{"compound": "ordered Mg0.5Zn0.5O", "space_group": "Pmc21, #26", "method": "PBE+D3(BJ)", "theoretical minimum direct band gap [eV]": 2.138, "expt.": "Mg0.5Zn0.5O (alloy, P63mc): band gap = 4.5 eV (film)"}
{"compound": "BaSrZrPbO6", "space_group": "Pmmm, #47", "method": "RPBE", "theoretical minimum direct band gap [eV]": 1.817}
{"compound": "Sc6InN7", "space_group": "Immm, #71", "system": "P = 12 GPa", "method": "WC", "theoretical minimum direct band gap [eV]": 0.337}
{"compound": "NaO4I", "space_group": "I41/a, #88", "system": "under uniaxial strain of +2.4% in the [110] direction", "method": "r²SCAN", "theoretical minimum direct band gap [eV]": 2.675}
{"compound": "Y2Sc3Al2InN8", "space_group": "Pmm2, #25", "method": "GGA-PBEsol", "theoretical minimum direct band gap [eV]": 0.610}
{"compound": "LiC", "space_group": "I41/acd", "method": "PBEsol+D3(BJ)", "theoretical minimum direct band gap [eV]": 3.390}
{"compound": "ordered In0.75Ga0.25Se", "space_group": "P3m1, #156", "system": "under uniaxial strain of +1% in the [0001] direction", "method": "GW (G₀W₀@PBE)", "theoretical minimum direct band gap [eV]": 1.091}
{"compound": "NaCu3OS", "space_group": "R3m", "method": "PBE+U+D3", "theoretical minimum direct band gap [eV]": 2.177}
{"compound": "MgCd2S3", "space_group": "P63mc, #186", "system": "(10-10) biaxial strain, ε = -1%", "method": "HSE06@PBE", "theoretical minimum direct band gap [eV]": 2.502}
{"compound": "magnesium zirconate (MgZrO3)", "space_group": "R3c, #161", "method": "GGA-PBEsol", "theoretical minimum direct band gap [eV]": 4.667}
{"compound": "AgH4BiO4", "space_group": "P2/m, #10", "method": "LAK", "theoretical minimum direct band gap [eV]": 1.448}
{"compound": "CsSnBrI2 perovskite", "space_group": "P4/mmm, #123", "system": "(001) biaxial strain, ε = +1.5%", "method": "rev-vdW-DF2", "theoretical minimum direct band gap [eV]": 0.566, "expt.": "CsSnBrI2 (alloy, Pm-3m): band gap = 1.37 eV (film, optical absorption onset)"}
{"compound": "ordered SnS1.5Se0.5", "space_group": "P3m1, #156", "method": "r2SCAN+rVV10", "theoretical minimum direct band gap [eV]": 1.233}
{"compound": "potassium metagallate (KGaO2)", "space_group": "Fd-3m, #227", "system": "P = 5 GPa", "method": "HSE06@PBE", "theoretical minimum direct band gap [eV]": 4.262}
{"compound": "barium acetylide (BaC2)", "space_group": "I4/mmm, #139", "system": "in the SrC2 lattice", "method": "B3PW91", "theoretical minimum direct band gap [eV]": 2.999}
{"compound": "Ruddlesden-Popper barium orthoplumbate", "space_group": "I4/mmm, #139", "system": "P = 10 GPa", "method": "GGA-PBE", "theoretical minimum direct band gap [eV]": 1.994}
{"compound": "zinc-blende cadmium(II) oxide", "method": "HSE", "theoretical minimum direct band gap [eV]": 0.999, "expt.": "CdO (rocksalt, Fm-3m): smallest direct gap = 2.3 eV (optical band gap)"}
{"compound": "ordered In0.125Al0.875N", "space_group": "P4/mmm, #123", "system": "(001) biaxial strain, ε = +3%", "method": "HSE06@PBE", "theoretical minimum direct band gap [eV]": 4.230}
{"compound": "ZnAl2S2Se2", "space_group": "Cmm2, #35", "method": "HSEsol", "theoretical minimum direct band gap [eV]": 3.122}
{"compound": "ordered Zr0.8Ti0.2O2", "space_group": "Immm, #71", "method": "r2SCAN+D3(BJ)-ATM", "theoretical minimum direct band gap [eV]": 2.300}
{"compound": "In2GaP2As", "space_group": "Imm2, #44", "method": "GGA-PBE", "theoretical minimum direct band gap [eV]": 0.167}
{"compound": "YSc2GaN4", "space_group": "I4/mmm, #139", "method": "GGA-PBE", "theoretical minimum direct band gap [eV]": 0.514}
{"compound": "zirconium(IV) sulfide (ZrS2)", "space_group": "Pca21, #29", "method": "GW (G₀W₀@PBEsol)", "theoretical minimum direct band gap [eV]": 1.907}
{"compound": "cadmium metasilicate (CdSiO3)", "space_group": "C2/m, #12", "system": "P = 6 GPa", "method": "GGA-PBE", "theoretical minimum direct band gap [eV]": 1.627, "expt.": "CdSiO3 (P21/c) at ambient pressure: band gap = 5.1 eV (powder, 10 K, synchrotron UV-VUV luminescence excitation edge)"}